| formula | space group | system | measured | method | remark | result |
|---|---|---|---|---|---|---|
| ordered Hf$_{0.5}$Zr$_{0.5}$O$_2$ | Pmmn, No. 59 | - | - | PBEsol | - | mean atomic volume 10.9 A^3/atom |
| ordered MoSe$_{0.5}$S$_{1.5}$ | - | ultrathin sheet | - | HSE06 | - | calculated largest energy gap near the Fermi level 2.240 eV; calculated E$_{gap}$ (HOMO-LUMO) 2.240 eV |
| Fe$_4$LiMgO$_8$ | F-43m, No. 216 | - | - | PBE+U | not the ground state | net spin moment 1.36 μB per atom |
| CdZnSSe | P3m1 | neutral Cd interstitial, under +1% of biaxial strain in the (0001) plane (on the ordered crystal's own axes), 36-atom cell, from the pure elements | - | rVV10 | doubtful: it includes the strain energy of another functional's geometry | defect formation enthalpy ΔH$_f$ 2.28 eV |
| ordered InSe$_{0.5}$S$_{0.5}$ | Cm, No. 8 | - | - | PBE+D3(BJ) | - | mean atomic volume 27.8 A^3/atom |
| ilmenite-type ZnSnO3 | R-3 | - | - | PBE | - | enthalpy of formation -1.50 eV per atom |
| ordered Co$_2$Hf$_{0.5}$Zr$_{0.5}$Si$_2$ | P4/mmm, No. 123 | - | - | PBE | - | length of lattice vector a 3.735 Å; c-axis lattice parameter 9.638 Å |
| BiLa$_4$Sb | I4mm, No. 107 | - | - | PBE | - | calculated energy gap 0.00 eV |
| corundum-type In2O3 | R-3c | Pb substituting for In, 1 in 12 | - | r2SCAN | - | substitution energy E$_{sub}$ 2.53 eV |
| AgTa (001) surface | P4/nmm, No. 129 | thickness t = 12.1 Å | - | r2SCAN | - | specific surface energy 4.11 J/m2 |
| ZrGa2-type Al$_2$Ti | - | - | volume 16.09 Å³/atom (diffraction) | MEAM (force field) | - | mean atomic volume 16.5 A^3/atom |
| MgO$_2$Sn (010) surface | P2$_1$/m, No. 11 | thickness t = 5.3 Å | - | HSE06@PBE | - | CBM depth below vacuum 2.83 eV |
| dolomite (C$_2$CaMgO$_6$) | - | Ga$_{\mathrm{C}}$, site fraction 1/8 | - | PBEsol | - | net spin magnetisation per cell 1 μ_B; max. atomic spin moment m$_s$ 0.152 μ_B |
| Ge$_2$TiV (100) surface | Imm2, No. 44 | thickness t = 8.0 Å | - | PBEsol | - | specific surface energy 1.83 J/m2 |
| MoSeTe | P-6m2, No. 187 | Sb$_{\mathrm{Te}}$, site fraction 1/8 | - | r2SCANh | - | calculated largest energy gap near the Fermi level 0.371 eV; calculated E$_{gap}$ (HOMO-LUMO) 0.000 eV |
| ordered Ge$_{0.75}$Si$_{0.25}$ | P3m1, No. 156 | neutral Si$_{\mathrm{Ge}}$ (site 6 of 6), Si-rich limit, 32-atom supercell | - | PBE | doubtful: it includes the strain energy of another functional's geometry | defect formation enthalpy ΔH$_f$ 0.03 eV |
| ordered Mg$_{0.5}$Zn$_{0.5}$TiO$_3$ | R3, No. 146 | - | - | PBE | - | enthalpy of mixing ΔH$_{mix}$ from the R-3 end members ZnTiO$_3$ and MgTiO$_3$ -2.574 meV/atom |
| TiAl | P-6m2 | (11-20) surface, 8.5 Å film | - | PET-OMAD-S (machine-learned potential) | - | specific surface energy 1.66 J/m2 |
| C15 HfZn2 | Fd-3m | Zr substituting for Hf, 1 in 8 | - | LDA | - | electronic DOS in a window of about ±0.4 eV centered on the Fermi energy 0.926 states/eV per atom |
| AgPt$_3$ | Cmmm, No. 65 | neutral Vac$_{\mathrm{Ag}}$, 32-atom supercell at +0.5% (110) epitaxial strain | - | PBEsol | - | average nearest-neighbor outward relaxation at the defect site -0.071 Å; maximum atomic displacement in the host lattice 0.073 Å |
| CdMnTe$_2$ (11-20) surface | P-3m1, No. 164 | thickness t = 6.2 Å | - | revPBE | - | electronic DOS in a window of about ±0.2 eV centered on the Fermi energy 0.346 states/eV per atom; spin polarisation of the electronic states near the Fermi level 26.09 %; max. atomic spin moment m$_s$ 4.535 μ_B |
| CN$_2$NbTa$_2$ (010) surface | Amm2, No. 38 | thickness t = 9.2 Å | - | PBE | - | electronic DOS in a window of about ±0.2 eV centered on the Fermi energy 0.492 states/eV per atom |
| half-Heusler AsCoTi | - | neutral Vac$_{\mathrm{Ti}}$, 24-site supercell | - | PW91 | - | net spin magnetisation per cell 1.999 μ_B; max. atomic spin moment m$_s$ 0.516 μ_B |
| BaSiO$_3$ (barium metasilicate) | P2$_1$2$_1$2$_1$, No. 19 | - | - | MACE-MPA-0 (machine-learned potential) | - | mean atomic volume 16.8 A^3/atom |
| ordered K$_{0.5}$Na$_{2.5}$Sb | P3m1, No. 156 | - | - | rev-vdW-DF2 | doubtful: it includes the strain energy of another functional's geometry | enthalpy of formation -0.45 eV per atom |
| HfO$_2$ (hafnium oxide) | Pca2$_1$, No. 29 | (010) surface plane, thickness t = 5.0 Å | - | r2SCAN | - | average distance from each atom to its closest neighbor 1.988 Å; height difference between the highest and lowest nuclei in the film 4.151 Å; minimum distance between any two atoms 1.945 Å |
| In2TeSe | R3m | sheet, 2 layers | - | HSE06@PBE | - | calculated energy gap 1.33 eV |
| CGeSi$_6$ | Cm, No. 8 | - | - | PBEsol | - | mean atomic volume 17.6 A^3/atom |
| L12 Fe$_3$Ga | - | - | - | PBEsol | - | net spin moment 1.72 μB per atom |
| PbSeSnTe | R3m, No. 160 | - | - | r2SCAN | doubtful: it includes the strain energy of another functional's geometry | enthalpy of formation -0.46 eV per atom |
| HfS$_2$ (hafnium disulfide) | P6$_3$mc, No. 186 | neutral S$_{\mathrm{i}}$, 24-site supercell | - | PBE+D3(BJ) | - | maximum atomic displacement in the host lattice 1.080 Å |
| ordered AlAs$_{0.25}$Sb$_{0.75}$ | Cm, No. 8 | - | - | SevenNet-0 (machine-learned potential) | - | enthalpy of formation -0.25 eV per atom |